DFT results

[DFT-HSE06] Pb3Cd2O8 (P63mc): computed band-gap energy = 1.23 eV
[DFT-r2SCAN] Nd4NiSi3O13 (P63) (remark: 4f levels left out): computed band-gap energy = 2.86 eV
[DFT-HSE06] FeAsO4 (Cmmm): computed band-gap energy = 2.97 eV
[DFT-HSE06] Na8InGa17(N3)8N18 (Pm): computed band-gap energy = 2.81 eV
[r2SCAN+rVV10] RhTa5O10F8 (P-1): computed band-gap energy = 2.44 eV
[r2SCAN+rVV10] ordered MgTe0.8S0.2 (I-4m2): computed band-gap energy = 2.77 eV
[DFT-HSE06] BeGa2O4 (I-4): computed band-gap energy = 4.72 eV
[DFT-HSE06] GdMgRuB6 (Pmma): computed band-gap energy = 0.00 eV
[DFT-r2SCAN] PaCuC2 (P4/nmm): computed band-gap energy = 0.00 eV
[DFT-HSE06] LiNO3 (R-3c): computed band-gap energy = 5.11 eV
[r2SCANh] Li5Nb5WO18 (P3): computed band-gap energy = 4.15 eV
[G0W0 with spin-orbit coupling] PbHf3O8 (P-4m2): computed band-gap energy = 3.46 eV
[an optimally tuned hybrid with spin-orbit coupling] chalcopyrite MgSnAs2 (I-42d): computed band-gap energy = 1.29 eV
[DFT-HSE06] PbTi3O7 (Cm): computed band-gap energy = 3.31 eV
[DD-RSH-CAM with spin-orbit coupling] beta-NaFeO2-type ZnGeN2: computed band-gap energy = 3.75 eV; vs lab value: band gap 3.3 eV (orthorhombic, direct)
[rev-vdW-DF2] As2S3 (P63): computed band-gap energy = 1.27 eV; vs lab value: As2S3 (amorphous): optical gap 2.34 eV (optical absorption)
[r2SCANh] ordered ZnI2.5Cl0.5 (Pmma): computed band-gap energy = 2.07 eV
[DD-r2SCANH with spin-orbit coupling] Rb4Bi3SbF16 (P1): computed band-gap energy = 6.86 eV
[DFT-r2SCAN] Mg2RhSi2 (C2/m): computed band-gap energy = 0.00 eV
[r2SCANh] cubic PbHfO3: computed band-gap energy = 3.55 eV; vs lab value: PbHfO3 (perovskite, Pbam): band gap 3.4 eV (optical measurement)
[DFT-r2SCAN] In4Ga3Al3O12N2 (P-6m2): computed band-gap energy = 1.87 eV
[r2SCAN+rVV10] HgCd2ZnSe4 (P-42m): computed band-gap energy = 0.65 eV
[HSE06+D3] LiTiO(AsO4) (Cmme): computed band-gap energy = 5.38 eV
[DFT-HSE06] Li3Ti3VPt4In4 (R3m): computed band-gap energy = 0.66 eV